First-principles data

DFT (r2SCAN) gives cubic perovskite SrTcO3 a maximum atomic magnetic moment μ_max of 1.46 μ_B, a saturation magnetisation μ_0M_s of 0.00 T and an energetic preference for ferromagnetism over the lowest-lying alternative ordering of -440 meV per magnetic atom. When SrTcO3 (perovskite, Pnma) is measured, the ordered moment is 1.9 μB (powder, for Tc, earlier experiment).
DFT (r2SCAN) gives HfCoNi (I4mm, tetragonal) (remark: the magnetic order is undecided) a maximum atomic magnetic moment μ_max of 1.55 μ_B, a saturation magnetisation μ_0M_s of 0.31 T, an unsigned degree of spin polarisation at EF of 7 % and an energetic preference for ferromagnetism over the lowest-lying alternative ordering of 0.0 meV per magnetic atom.
DFT (r2SCAN) predicts that Mn2VAl (Fm-3m, cubic) has a maximum atomic magnetic moment μ_max of 3.29 μ_B, a saturation magnetisation μ_0M_s of 0.88 T and an unsigned degree of spin polarisation at EF of 12 %. In the lab, it shows an ordered moment of 1.5 μB (L21, for Mn, 298 K, neutron powder diffraction) and a saturation moment per atom of 0.455 μB (L2_1).
r2SCAN+rVV10 gives La3Mn4As3O4 (P4/mmm, tetragonal) a maximum atomic magnetic moment μ_max of 3.91 μ_B, a saturation magnetisation μ_0M_s of 0.00 T and an energetic preference for ferromagnetism over the lowest-lying alternative ordering of -381 meV per magnetic atom.
r2SCAN+U gives CrVO3 (R3c, rhombohedral) (remark: the magnetic order is undecided) a maximum atomic magnetic moment μ_max of 2.39 μ_B, a saturation magnetisation μ_0M_s of 0.00 T and an energetic preference for ferromagnetism over the lowest-lying alternative ordering of -29 meV per magnetic atom.
r2SCAN+U gives calcite-type FeBO3 (R-3c) a maximum atomic magnetic moment μ_max of 4.05 μ_B, a saturation magnetisation μ_0M_s of 0.00 T and an energetic preference for ferromagnetism over the lowest-lying alternative ordering of -111 meV per magnetic atom. When it is measured, the ordered moment is 4.7 μB (for Fe, 77 K) and the saturation magnetisation is 0.0115 T (300 K).
DFT (r2SCAN) gives Ba2CuTeO6 (I4/mmm) a maximum atomic magnetic moment μ_max of 0.66 μ_B, a saturation magnetisation μ_0M_s of 0.00 T and an energetic preference for ferromagnetism over the lowest-lying alternative ordering of -26 meV per magnetic atom.
DFT (r2SCAN) gives MnNiZn (P4/mmm) a maximum atomic magnetic moment μ_max of 3.82 μ_B, a saturation magnetisation μ_0M_s of 0.00 T, an unsigned degree of spin polarisation at EF of 0.0 % and an energetic preference for ferromagnetism over the lowest-lying alternative ordering of -5 meV per magnetic atom.
DFT (r2SCAN) gives BaFe2O4 (P6322) a maximum atomic magnetic moment μ_max of 3.44 μ_B, a saturation magnetisation μ_0M_s of 0.00 T and an energetic preference for ferromagnetism over the lowest-lying alternative ordering of -498 meV per magnetic atom. In the lab, BaFe2O4 (Cmc21) shows an ordered moment of 4.58 μB (for Fe).
DFT (r2SCAN) predicts that CrNi3Cu2Al4 (P4/mmm, tetragonal) has a maximum atomic magnetic moment μ_max of 3.39 μ_B, a saturation magnetisation μ_0M_s of 0.00 T, an unsigned degree of spin polarisation at EF of 0.0 % and an energetic preference for ferromagnetism over the lowest-lying alternative ordering of -378 meV per magnetic atom.
DFT (r2SCAN) gives manganese aluminum (Pnma, orthorhombic) a maximum atomic magnetic moment μ_max of 3.24 μ_B and an unsigned degree of spin polarisation at EF of 28 %. Experimentally, MnAl (τ, P4/mmm) has an ordered moment of 1.94 μB (for Mn).
r2SCAN+U predicts that LiNbO3-type FeScO3 (R3c) has a maximum atomic magnetic moment μ_max of 3.91 μ_B, a saturation magnetisation μ_0M_s of 0.00 T and an energetic preference for ferromagnetism over the lowest-lying alternative ordering of -165 meV per magnetic atom. Experimentally, it has an ordered moment of 3.71 μB (for Fe, 5 K, neutron powder diffraction).
DFT (r2SCAN) gives LaCo8Br (P-3, trigonal) (remark: the magnetic order is undecided) a maximum atomic magnetic moment μ_max of 1.92 μ_B, a saturation magnetisation μ_0M_s of 0.96 T, an unsigned degree of spin polarisation at EF of 47 % and an energetic preference for ferromagnetism over the lowest-lying alternative ordering of 0.0 meV per magnetic atom.
DFT (r2SCAN) predicts that BaFeON (P21) has a maximum atomic magnetic moment μ_max of 3.17 μ_B, a saturation magnetisation μ_0M_s of 0.00 T and an energetic preference for ferromagnetism over the lowest-lying alternative ordering of -674 meV per magnetic atom.
DFT (r2SCAN) gives Cr2O (C222, orthorhombic) a maximum atomic magnetic moment μ_max of 2.57 μ_B, a saturation magnetisation μ_0M_s of 0.00 T and an energetic preference for ferromagnetism over the lowest-lying alternative ordering of -644 meV per magnetic atom.
r2SCAN+rVV10 gives strontium manganese trioxide (Pm-3m, cubic) a maximum atomic magnetic moment μ_max of 2.37 μ_B, a saturation magnetisation μ_0M_s of 0.00 T and an energetic preference for ferromagnetism over the lowest-lying alternative ordering of -112 meV per magnetic atom. As measured, it has an ordered moment of 2.6 μB (cubic perovskite, for Mn).